Calculations on the magnesium scandium hafnium oxide MgSc2HfO6 (R-3, rhombohedral) with BLYP yield a mean atomic volume of 13 Å3/atom.
With MS2, we obtain for BaGeAs (P-6m2, hexagonal) a mean atomic volume of 29 Å3/atom.
Calculations on Ca2RuZn3 intermetallic (R-3m, rhombohedral) with vdW-DF-C09 yield a mean atomic volume of 18 Å3/atom.
Calculations on MoWReS5Te (Cm) with rVV10 yield a mean atomic volume of 20 Å3/atom.
Calculations on AsFCl2 (Cm, monoclinic) with r²SCAN+D3(BJ) (remark: doubtful: it relaxed to a cell whose proportions differ from the given one's by over 8%) yield a mean atomic volume of 26 Å3/atom.
With r²SCAN+SOC, we obtain for AlB2-type BaGa2 (P6/mmm) a mean atomic volume of 29 Å3/atom.
With r²SCAN, we obtain for K2AcLaSe4 (P2/m) a mean atomic volume of 34 Å3/atom.
With rev-vdW-DF2, we obtain for SrRhSn intermetallic (P4/nmm, tetragonal) (under uniaxial strain of +3% in the [110] direction) a mean atomic volume of 27 Å3/atom.
Measurements on unstrained CsF (Fm-3m) find a volume of 27.11 Å³/atom (diffraction). With GGA-PBEsol, we obtain for NaCl-type CsF (+0.75% equibiaxial strain in (001)) a mean atomic volume of 27 Å3/atom.
With HSE, we obtain for Ga5N3As2 (R3m, rhombohedral) (at p = 5 GPa) a mean atomic volume of 15 Å3/atom.
Calculations on the barium strontium oxide Ba2SrO3 (P-3m1, trigonal) with r²SCAN yield a mean atomic volume of 20 Å3/atom.
Calculations on NbCoNiAl intermetallic (F-43m, cubic) (at p = 4.5 GPa) with HSE (remark: doubtful) yield a mean atomic volume of 13 Å3/atom.
Calculations on Cu2ScAlS3Se (P1) with r²SCAN yield a mean atomic volume of 20 Å3/atom.
When unstrained CrB2 (P6/mmm) is measured, the volume is 7.82 Å³/atom (diffraction). With r²SCAN, we obtain for AlB2-type CrB2 (+0.75% equibiaxial strain in (11-20)) a mean atomic volume of 8 Å3/atom.
Calculations on MgRuO4 (Pnc2) (+0.8% biaxial strain in the (001) plane) with GGA-PBEsol yield a mean atomic volume of 11 Å3/atom.
Calculations on C15b Laves phase MgCu4Sn (+2% equibiaxial strain in (001)) with DFT-LDA yield a mean atomic volume of 14 Å3/atom.
Calculations on the scandium manganese niobium oxide Sc2MnNbO7 (Cm, monoclinic) with GGA-PBEsol yield a mean atomic volume of 13 Å3/atom.
Calculations on Zr3Zn intermetallic (I4/mmm, tetragonal) with GGA-PBEsol yield a mean atomic volume of 20 Å3/atom.
With r²SCAN, we obtain for Ba2PSbO6 (Fm-3m, cubic) a mean atomic volume of 13 Å3/atom.
With r²SCAN+SOC, we obtain for Pd2InHf (Cmmm) a mean atomic volume of 18 Å3/atom.
With BEEF-vdW, we obtain for the manganese nickel telluride MnNiTe4 (P2/m, monoclinic) a mean atomic volume of 26 Å3/atom.
Measurements on unstrained PdCu4 (P42/m) find a volume of 12.44 Å³/atom (diffraction). With vdW-DF-C09, we obtain for PdCu4 (I4/m) (+0.75% uniaxial strain along [001]) a mean atomic volume of 12 Å3/atom.
Calculations on ZrPtS4 (Cm) with rVV10 yield a mean atomic volume of 21 Å3/atom.
With r²SCAN, we obtain for CaSbO2Cl (P2_1/m, monoclinic) a mean atomic volume of 19 Å3/atom.
With TPSS, we obtain for the titanium platinum silicide TiPtSi (P-62m, hexagonal) a mean atomic volume of 15 Å3/atom.
With HSE, we obtain for SrYNO (P4/mmm, tetragonal) a mean atomic volume of 16 Å3/atom.
With WC, we obtain for Ag3Ga intermetallic (Pm-3m, cubic) a mean atomic volume of 17 Å3/atom.
With r²SCAN+rVV10+SOC, we obtain for the magnesium cadmium mercury telluride Mg2Cd2HgTe5 (R3m, rhombohedral) (at p = 4.5 GPa) a mean atomic volume of 31 Å3/atom.
Calculations on Si4CGe3 (P3m1) with DFT-LDA yield a mean atomic volume of 18 Å3/atom.
With r²SCAN, we obtain for Zn4SSe2Te (I-42m) (-2% uniaxial strain along [001]) a mean atomic volume of 23 Å3/atom.
Calculations on TiSi3C4 (Amm2, orthorhombic) with PET-OMAD-S (machine-learned potential) yield a mean atomic volume of 11 Å3/atom.
Calculations on ZrSiP2 (Pm, monoclinic) with rVV10 yield a mean atomic volume of 17 Å3/atom.